When FeO (wustite, Fm-3m) is measured, the thermal conductivity is 10 W/(m K) (296 K). Boltzmann equation in the hybrid HSE06 predicts that iron monoxide [C2/c] (temperature: 300) (remark: without scattering by spins) has a HSE06-BTE ⟨κl⟩ at room temperature of 8.15 W/mK, a smallest principal value of the HSE06 BTE lattice thermal conductivity tensor at room temperature of 6.09 W/mK and a ratio of κL along the most conductive direction to that along the least conductive at room temperature (Boltzmann transport, HSE06) of 1.54.

r2SCAN+rVV10 predicts that a (021) slab of sodium octahydridotriborate [Pmmn] has a specific surface energy of 0.20 J m⁻².

DFT (r2SCAN) gives Ba3Ag3Zn [Cmcm] a K0 of 27 GPa.

DFT (r2SCAN) gives θ-Fe₄Al₁₃ [C2/m] a mean atomic volume of 14.1 A^3/atom.

Boltzmann equation in r2SCAN+rVV10 gives Ag₂HgSiTe₄ [I4̄2m] a proportion of κ_lat due to interband phonon tunnelling at room temperature (r2SCAN with vdW interactions) of 21.75 %, a κph anisotropy ratio (max/min, 300 K, r2SCAN-BTE) of 1.33, a lattice contribution to the thermal conductivity along the least conducting axis at room temperature, calculated by solving the BTE with the r²SCAN functional of 0.38 W/mK, an average frequency-normalised phonon broadening at room temperature from r2SCAN including dispersion interactions of 7.0 % and a direction-averaged lattice contribution to the thermal conductivity at room temperature from Boltzmann transport theory at the r2SCAN level of 0.47 W/mK.

DFT (r2SCAN) gives Ni₂Pa₃B₂N₃ [I4/mmm] a second-largest principal plasma energy ħω_p as a fraction of the largest of 1, a solar-weighted absorptance of a planar surface of 48 %, a visible light transmission (VLT) at 10 nm film thickness of 32 %, a −ε1/ε2 at 633 nm of 0.0066, a reflectance (633 nm) of 51 % and a reflectivity difference ΔR between polarisations at λ = 633 nm of 6 points.

When SrSi2 (I41/amd) is measured, the superconducting temperature is 3.1 K. isotropic Eliashberg theory in PBEsol gives tetragonal strontium disilicide a superconducting critical temperature Tc from the isotropic Eliashberg equations of 0.2 K.

evGW0 from r2SCAN gives GaGeO3 [P-31m] a smallest direct gap from eigenvalue self-consistent GW0 of 5.02 eV.

Boltzmann equation in r2SCAN gives Cu2CdGeSe3S [Cm] a fraction of the phonon thermal conductivity carried by interband tunneling at room temperature (r2SCAN BTE) of 2.61 %, a κph anisotropy ratio (max/min, 300 K, r2SCAN-BTE) of 1.23, a lattice contribution to the thermal conductivity along the least conducting axis at room temperature, calculated by solving the BTE with the r²SCAN functional of 3.60 W/mK, a mean relative phonon linewidth at room temperature (r2SCAN) of 3.6 % and a direction-averaged lattice contribution to the thermal conductivity at room temperature from Boltzmann transport theory at the r2SCAN level of 3.98 W/mK.

Experiment gives YN (Fm-3m) a volume of 14.65 Å³/atom (diffraction). DFT (r2SCAN) gives rock-salt YN [Fm-3m] a mean atomic volume of 14.7 A^3/atom.

r2SCAN+U predicts that Mg₂MnNb₂O₈ [C2/c] has a phonon mean free path at 50% cumulative lattice thermal conductivity at room temperature (BTE, r2SCAN+U) of 27.4 nm and a Γ_4ph/Γ_total of heat-carrying phonons at room temperature (r2SCAN+U, BTE) of 6.1 %.

DFT (r2SCAN) gives a (001) slab of AgIn₂AsTe₂ [I4̄m2] an IP of 5.00 eV.